Simulation summary

## ZnCd [P-6m2]
LDA results
N(E) within ~0.2 eV of EF: 0.234 states/eV per atom
average Fermi velocity: 13.04 10⁵ m/s

## Al8Cu2Ni5Ir [Cmmm], +2% biaxial strain parallel to (001), zero out-of-plane strain
SevenNet-l3i5 (machine-learned potential) results
strain-induced change in total energy: 10.48 meV/atom
average in-plane normal stress (+ tensile, − compressive): 6.348 GPa

## O3-sodium cobalt oxide [R-3m], at a pressure of 15 GPa
LDA (VWN) results
harmonic mean of the directional hole effective masses: 3.494 m0

## gray arsenic, at 2 GPa, starting from the C2/m structure
PET-OMat-S (machine-learned potential) results
remark: doubtful: it includes the strain energy of another functional's geometry
H − H(Cmce): -44.46 meV/atom

## Mo3Ta2HfC6 [Pm], shear strain of +1.8% between the [001] and [010] directions
PBE results
N(E) within ~0.4 eV of EF: 0.400 states/eV per atom

## α-cristobalite SiO2 [P41212]
PBEsol results
Hill-averaged shear modulus GH: 39.55 GPa
VRH-averaged elastic modulus E: 59.68 GPa
stiffness matrix element C11: 52.01 GPa
stiffness matrix element C12: 3.46 GPa
stiffness matrix element C13: -8.10 GPa
stiffness matrix element C33: 43.80 GPa
expt.: shear modulus 39.1 GPa (α-cristobalite, 298 K, Voigt-Reuss-Hill average), Young's modulus 65.17 GPa (α-cristobalite, 298 K, isotropic aggregate average from single-crystal elastic constants), C11 59.4 GPa (single crystal, Brillouin scattering), C12 3.8 GPa (single crystal, Brillouin scattering), C13 -4.4 GPa (single crystal, Brillouin scattering), C33 42.4 GPa (single crystal, Brillouin scattering)

## TiGeO4 [Cmmm], +1% biaxial strain parallel to (010), zero out-of-plane strain
PET-OMAD-S (machine-learned potential) results
strain-induced change in total energy: 3.767 meV/atom
average in-plane normal stress (+ tensile, − compressive): 6.031 GPa

## AlV6Sb [Pm-3], biaxial ε∥ = -1.5%, (111) plane
PET-OMat-S (machine-learned potential) results
atomic volume: 14.4 A^3/atom